DFT results

[r2SCAN+rVV10] C₁₃H₁₂AgN₃O₃ in P1̄: hole mass (along c) = 4.0 m_e
[r2SCAN+rVV10] praseodymium bismuth nitride (Pr₂BiN) in P4/nmm: elastic constant (C11) = 110 GPa, elastic constant (C12) = 86.5 GPa, elastic constant (C13) = 23.9 GPa, elastic constant (C33) = 123 GPa, elastic constant (C44) = 10.4 GPa, elastic constant (C66) = 72.1 GPa
[r2SCAN] praseodymium chromium boride (PrCr₂B₆) in Immm: mean Bader charge (Pr) = 1.54 e, mean Bader charge (Cr) = 0.97 e, mean Bader charge (B) = -0.58 e
[HSE06] C₁₃H₁₄Br₂ in P1̄: computed least direct gap = 5.28 eV, computed band gap with spin-orbit coupling = 5.28 eV
[r2SCAN] Ta₆MoPd intermetallic in I4/mmm: electrons per atom (filled shells, Ta 5d) = 4.0, band centre from the Fermi level (filled shells, Ta 5d) = -2.16 eV, electrons per atom (filled shells, Mo 4d) = 5.5, band centre from the Fermi level (filled shells, Mo 4d) = -2.07 eV, electrons per atom (filled shells, Pd 4d) = 9.0, band centre from the Fermi level (filled shells, Pd 4d) = -4.30 eV
[r2SCAN shifted to the HSE06 gap] niobium vanadium selenide (NbV₂Se₄) in C2/m: computed onset above band gap = 0.06 eV, onset of direct absorption at 10 per μm = 0.98 eV, direct absorption at 589 nm = 44 per μm, efficiency of an ideal solar cell 0.5 μm thick by direct absorption = 23.5 %
[r2SCAN] Hf₃RhCu₂Al₃ intermetallic in P6̄2m (remark: metallic, and in good metals electrons carry most of the heat): bulk over shear modulus = 1.99, longitudinal sound speed = 5.13 km/s, transverse sound speed = 2.81 km/s, mean sound speed = 3.14 km/s, Debye temperature = 368 K, minimum lattice thermal conductivity = 0.93 W/(m K)
[r2SCAN] indium sulfide (InS) in R3m: volume = 24.2 Å³ per atom [observed: InS (Pnnm): volume = 23.29 Å³/atom (diffraction)]
[r2SCAN] TaIr₂Cu intermetallic in I4/mmm: colour CIELAB (L*) = 75, colour CIELAB (a*) = 7, colour CIELAB (b*) = -4, colour CIELAB (C*) = 8
[r2SCAN+rVV10] C10H8N2Se in P-1: energy above hull = 255 meV/atom, cohesive energy = 5.07 eV/atom, density = 1.81 g/cm³
[r2SCAN] sodium plutonium sulfide (Na₅PuS₅) in C2/m: computed least direct gap = 0.82 eV, computed band gap with spin-orbit coupling = 0.84 eV
[r2SCAN+rVV10] Al2 Hg1 Se3 Te1 in P1: electron mass (at 12° from [1−10]) = 0.16 m_e, electron mass (at 13° from [110]) = 0.18 m_e, electron mass (at 7° from the normal to the ab plane) = 0.36 m_e
[r2SCAN+rVV10] Ag1 Cl1 Te1 in C2/m: volume = 28.8 Å³ per atom
[r2SCAN] Sc₂Ni₃PtGa₂ intermetallic in P3m1: formation energy = -0.71 eV per atom
[r2SCAN+rVV10] Br2 I4 K2 Pu1 in C2/m: formation energy = -1.51 eV per atom
[r2SCAN] barium rhodium oxide (Ba₄Rh₃O₁₀) in P2₁/c: nearest neighbours (Rh–O) = 1.92 Å, nearest neighbours (Ba–O) = 2.61 Å